First-principles data

ZnAu2Al (P4/mmm) was studied in r2SCAN+SOC, where its atomic volume equals 16 Å³/atom. Within HSE06 hybrid DFT, Sn2AlTaO6 (R-3) is found to have an electron band mass of 0.30 m_e. NbMoGe2 (Imm2) was studied in AM05, where its theoretical energy gap equals 0.0 eV. Mg2Cd2HgTe5 (R3m) (at 3 GPa) was studied in r2SCAN+rVV10+SOC, where its atomic volume equals 32 Å³/atom. Cd5Se3Te2 (Imm2) (-1.6% biaxial strain in the (010) plane) was studied in GGA-PBEsol (remark: without LO-TO splitting), where its highest-frequency Γ mode without LO–TO splitting equals 192 cm⁻¹. Within PET-OMAD-S (machine-learned potential), Sc2CuSi2 (P4/mbm) is found to have a minimum optical phonon frequency ω_min at the Γ point (imaginary modes negative) of 82.08 cm⁻¹. Within HSE06 hybrid DFT, Ca2Mg2Au4AlGa (C222) is found to have an electronic density of states near the Fermi level (within about 0.4 eV) of 0.384 states/eV per atom, a highest zone-center phonon frequency of the computed cell of 308.5 cm⁻¹ and a mixing enthalpy with respect to I-4m2 CaMgAu2Al and I-4m2 CaMgAu2Ga of -0.882 meV/atom. CaF2-type NiSi2 (+3% [110] uniaxial strain, lateral dimensions fixed) was studied in HSE06 hybrid DFT (remark: without LO-TO splitting), where its highest-frequency Γ mode without LO–TO splitting equals 329 cm⁻¹. Within HSE12, GaAl2P2Sb (I-4m2) (at 1 GPa) is found to have a theoretical energy gap of 1.8 eV. Within r2SCAN+SOC, VRhSb (F-43m) (at 7.5 GPa) is found to have a magnetic moment per atom of 0.3 Bohr magnetons per atom. Cr2FeIr9 (P-3m1) was studied in r2SCAN meta-GGA, where its theoretical energy gap equals 0.0 eV. rutile GeO2 was studied in evGW@r2SCAN, where its theoretical energy gap equals 4.9 eV. Measurements on it find a band gap of 4.68 eV (rutile, 10 K, optical absorption).